- iridium boride IrB2 (Pmmn): TPSS atomic volume 9.5 A^3/atom
- C4F12O5Sb2 (C2/c), at 2 GPa: HSE06+D3(BJ) atomic volume 12.6 A^3/atom [experiment: C4F12O5Sb2 (C2/c) at ambient pressure: volume 14.76 Å³/atom (diffraction)]